Computed values

Calculations on lithium zinc thiophosphate in I4̄ (P = 3 GPa) with LDA yield a theoretical band gap of 2.35 eV. Experimentally, LiZnPS4 (I-4) at ambient pressure has an optical gap of 3.38 eV (at an unstated temperature).
Calculations on beta-cristobalite silicon dioxide in I4̄2d (under biaxial strain of +2.25% in the (001) plane, other dimensions fixed) with PBE+D3(BJ) yield a theoretical band gap of 6.49 eV. Experimentally, unstrained SiO2 (phase not stated) has a band gap of 9.0 eV (indirect).